r2SCAN meta-GGA predicts that CaScPt2 (space group P4/mmm, tetragonal) has a shear modulus of 39 GPa and a Young's modulus of 105 GPa.
r²SCAN+rVV10 gives Ni2Te (space group Cmcm, orthorhombic) an energy of formation of -0.07 eV/atom.
HSE06 hybrid DFT predicts that NaYTe4 (space group P4/nbm, tetragonal) has a theoretical band gap of 0.57 eV.
r2SCAN meta-GGA predicts that Sc3TiO6 (space group R-3) has a density of 3.97 g/cm³, an energy above competing phases of 24 meV/atom and a cohesive energy of 7.04 eV/atom.
r²SCAN0 gives Ca23ZnHf4O32 (space group Amm2, orthorhombic) a theoretical band gap of 6.84 eV.
When ZnGa2GeN4 (alloy, P63mc) is measured, the band gap is 3.02 eV. evGW0 predicts that ZnGa2GeN4 (space group Pmn21) has a theoretical band gap of 3.67 eV.
Experiment gives VP (P63/mmc) a formation enthalpy of -255.2 kJ/mol (298 K, relative to red phosphorus). r2SCAN meta-GGA gives NiAs-type vanadium phosphide an energy of formation of -0.92 eV/atom.
r2SCAN meta-GGA predicts that the (30-31) face of Ca2Au6Ge3 (space group P-62m, hexagonal) has a surface energy of 0.81 J/m2.
r²SCAN+rVV10 gives the (110) face of Bi3SiS6 (space group Cmc2_1, orthorhombic) a surface energy of 0.15 J/m2.
r²SCAN+rVV10 gives the (112) surface of NbPdGe (space group Pnma) a work function of 4.76 eV.
r²SCAN+rVV10 gives a neutral missing Te atom in Ac2AsTe (space group Pmmn, orthorhombic) a change of the net moment by a vacancy of 0.00 μB.
r²SCAN+D4 predicts that TiGeTe4 (space group P2/m, monoclinic) has a shear modulus of 13 GPa and a Young's modulus of 33 GPa.
r2SCAN meta-GGA gives Be15CoO16 (space group Cm) a shear modulus of 146 GPa and a Young's modulus of 359 GPa.
r2SCAN meta-GGA gives YAg2Al3 (space group P6/mmm, hexagonal) a bulk modulus of 99 GPa.
r2SCAN meta-GGA predicts that W6Fe7 (space group R-3m, rhombohedral) has a net moment of 0.00 μB/atom.
r²SCAN+rVV10 predicts that La3Mg3Ru2 (space group P4/mmm, tetragonal) has a bulk modulus of 51 GPa.
r²SCAN0 predicts that Ba11Sr4CdO16 (space group I4/mmm) has a density of 5.92 g/cm³ and an energy above competing phases of 62 meV/atom.
r2SCAN meta-GGA predicts that CaBeO2 (space group P2_12_12_1, orthorhombic) has a net moment of 0.00 μB/atom.
r²SCAN+rVV10 predicts that HgCdTeS (space group R3m) has an elongation of the equilibrium shape of 1.11, a flatness of the equilibrium shape of 1, a share of the equilibrium shape on its main form of face of 54 %, a mean surface energy of the equilibrium shape of 0.29 J/m², a formation energy of a 5 nm particle of -0.316 eV per atom and a sphericity of the equilibrium shape of 0.90.
HSE06 hybrid DFT predicts that KZn4P3 (space group R-3m, rhombohedral) has a theoretical band gap of 1.21 eV.
r²SCAN+rVV10 predicts that BaCa2Pd (space group Cmcm, orthorhombic) has an energy of formation of -0.35 eV/atom.
HSE06 hybrid DFT gives ZrGeTe4 (space group Cmc2_1, orthorhombic) a theoretical least direct gap of 0.91 eV.
G0W0 from r²SCAN gives L-antimony(III) oxyfluoride a theoretical excess of the least direct gap over the band gap by G0W0, before the exciton of 0.38 eV.
r2SCAN meta-GGA predicts that Zr2TaB6 (space group P6/mmm) has a shear modulus of 227 GPa and a Young's modulus of 530 GPa.